First-principles data

Na2Ti3O7 in P21/m, on the r2SCAN structure
functional: G0W0 from PBE
calculated VBM–CBM gap: 5.0 eV
experiment: optical gap = 3.7 eV (pristine, undoped, UV-vis diffuse reflectance)

bismuth copper oxyselenide in P4/nmm
functional: GW (G0W0 from r2SCAN)
calculated VBM–CBM gap: 1.1 eV
experiment: band gap = 0.82 eV (powder, infrared diffuse reflectance)

KNp2I6 in P-31m
functional: HSE06 hybrid DFT
calculated VBM–CBM gap: 0.5 eV

K2CuNbS4 in Fddd, on the r2SCAN+rVV10 structure
functional: G0W0 from r2SCAN
calculated VBM–CBM gap: 3.5 eV